Simulation summary

| Formula | Space group | Case | Functional | Remark | Result | observed |
|---|---|---|---|---|---|---|
| intermetallic La2Rh2Zn | - | (001)-cut slab, about 12 Å thick (on the ordered crystal's own axes), with Pt for the outermost Rh | HSE06 hybrid DFT | - | vacuum work function 3.60 eV | - |
| plumboselite (Pb3SeO5) | Cmc21 | - | MACE-MPA-0 (machine-learned potential) | doubtful: it includes the strain energy of another functional's geometry | formation energy -1.21 eV atom⁻¹ | - |
| orthorhombic Cu2SiSe2S | Cmc2_1 | - | N12 | doubtful: it includes the strain energy of another functional's geometry | formation energy -0.29 eV atom⁻¹ | - |
| LaCuO3 | Pbcm | (010) surface, 12.6 Å film | GGA-PBEsol | - | CBM depth below vacuum 4.13 eV | - |
| Mg4Pt2GaGe | P-6m2 | (11-20) surface, 4.4 Å film | r2SCAN meta-GGA | - | vacuum work function 3.85 eV | - |
| tetragonal intermetallic LaPd4Sn2(0 0 1) surface | P4_2/mnm | 6.3 Å film | GGA-PBEsol | - | vacuum work function 3.97 eV | - |
| intermetallic Rh2Pd3 | - | (0001)-cut slab, about 11 Å thick ({111} on the underlying cubic axes), with Cu for the outermost Rh | HISS | - | near-Fermi-level density of states (DOS, window half-width ≈ 0.2 eV) 0.759 states/eV per atom | - |
| RhPt3 | I4/mmm | (100) surface, 9.7 Å film | HSE12s | - | vacuum work function 5.69 eV | - |
| orthorhombic Ir2Si (iridium silicide) | Pnma | (0 0 1) slab, 7.6 Å film | r2SCAN meta-GGA | - | near-Fermi-level density of states (DOS, window half-width ≈ 0.2 eV) 0.584 states/eV per atom | - |
| scheelite-type VYO4 | I4_1/a | Te_Y defect, 1 in 4 | rMS-RPBEl | doubtful: it includes the strain energy of another functional's geometry | energy of substitution 8.82 eV | - |
| monoclinic ordered AgTe0.5S1.5 | Cc | - | HSE06 hybrid DFT | - | lattice parameter a 6.857 angstrom; unit-cell edge length b 11.66 angstrom; c-axis lattice parameter 8.012 angstrom; β (conventional cell) 114.0 ° | a = 6.783, b = 11.567, c = 7.693 Å (single crystal, 300 K, single-crystal X-ray diffraction, on the paper's own axes) |
| triclinic La2SrP2N6 | P-1 | V_P^× defect, 33-atom cell | vdW-DF-C09 | - | total spin moment m_s of the cell 1 Bohr magnetons; largest local magnetic moment (spin contribution) 0.344 Bohr magnetons | - |
| monoclinic ordered InTa0.5Nb0.5O4 | P2 | - | r2SCAN meta-GGA | - | volume per atom 12.1 Å^3/atom | - |
| orthorhombic Hf2AgLiSc2Se8 | Imm2 | - | PET-MAD-S 1.6 (machine-learned potential) | - | shear modulus (VRH average) 20.30 GPa; Young's modulus (Voigt–Reuss–Hill average) 54.20 GPa; max. Γ phonon freq. (computed cell) 337.4 cm-1; excess enthalpy over a mechanical mixture of Imma ScLiHfSe4 and Imma ScAgHfSe4 0.299 meV atom⁻¹; Voigt-Reuss-Hill Poisson ratio ν_VRH 0.335; v_L (polycrystal) 3.773 km s⁻¹ | - |
| monoclinic Na6CdGe2 (sodium cadmium germanide) | C2/m | (0 1 0) slab, 10.4 Å film | GGA-PBEsol | - | near-Fermi-level density of states (DOS, window half-width ≈ 0.2 eV) 0.217 states/eV per atom | - |
| tetragonal Ti4TaN4 (titanium tantalum nitride) | I4/m | V_Ta^× defect, 36-atom cell | r2SCAN meta-GGA | - | mean outward NN displacement Δr around the defect 0.037 angstrom; maximum change in position of a host atom 0.090 angstrom | - |
| monoclinic CaGa4O7 (calcium gallium oxide) | C2/c | Re_Ga defect (site 2 of 2), 1 in 8 | r2SCAN+D3(BJ) | - | energy of substitution 4.89 eV | - |
| tetragonal ordered Ge0.5Si0.5O2 | I4_1md | - | WC | - | volume per atom 8.8 Å^3/atom | - |
| tetragonal BiLa2SbO8 | I-4 | - | HSE06 hybrid DFT | - | formation energy -2.23 eV atom⁻¹ | - |
| hexagonal TiPdGe (titanium palladium germanide) | P6_3mc | (11-20) slab, 4.2 Å film | r2SCAN meta-GGA | - | vacuum work function 4.50 eV | - |
| rhombohedral Na2PbMnCl6 (sodium lead manganese chloride) | R3 | Cl_i^× defect, 30-atom cell | DD-RSH-CAM | - | theoretical max. energy gap near E_F 3.034 eV; theoretical E_LUMO − E_HOMO 2.494 eV; total spin moment m_s of the cell 14 Bohr magnetons; largest local magnetic moment (spin contribution) 4.684 Bohr magnetons | - |
| Zr5Ru | P4/mmm | (110) surface, 4.6 Å film | GGA-PBEsol | - | E_surf 1.62 J/m² | - |
| Pt2Si | I4/mmm | - | HSEsol | - | near-Fermi-level density of states (DOS, window half-width ≈ 0.4 eV) 0.216 states/eV per atom | - |
| trigonal Mg2BeCd3Te6 (magnesium beryllium cadmium telluride) | P3m1 | - | HSE06 hybrid DFT | - | formation energy -0.67 eV atom⁻¹ | - |
| tetragonal SrPbSe2 (strontium lead selenide) | P4/mmm | (1 1 0) slab, 18.4 Å film | r2SCAN+SOC | - | E_vac − E_VBM 4.36 eV | - |
| monoclinic intermetallic W5Ag2(1 1 0) surface | C2/m | 8.7 Å film | r2SCAN+SOC | doubtful: it includes the strain energy of another functional's geometry | E_surf 2.82 J/m² | - |
| monoclinic CsK3NiO4 (cesium potassium nickel oxide) | Cm | - | DFT-LDA | doubtful: it includes the strain energy of another functional's geometry | formation energy -1.46 eV atom⁻¹ | - |
| hexagonal SrRhAs (strontium rhodium arsenide) | P6_3/mmc | As_i^× defect, 24-atom cell | HSE12 | - | near-Fermi-level density of states (DOS, window half-width ≈ 0.4 eV) 0.414 states/eV per atom | - |
| rhombohedral SnAs (tin arsenide) | R3m | ultrathin sheet, 1 layer | r2SCAN+D3(BJ) | - | cleaving energy 0.32 J/m² | - |
| monoclinic Sr6SeTe5 | C2/m | - | HSE06+SOC | - | theoretical max. energy gap near E_F 2.273 eV; theoretical E_LUMO − E_HOMO 2.273 eV | - |
| monoclinic intermetallic RuCo2Ni3Al6(1 0 0) surface | P2/m | 18.1 Å film | MS-PBEl | - | net magnetization 0.09 μB per atom | - |
| Sr2Pt3AgSn4 | P-4m2 | Ni substituting for Pt (4-fold site), 1 in 12 | HISS | - | near-Fermi-level density of states (DOS, window half-width ≈ 0.4 eV) 0.353 states/eV per atom | - |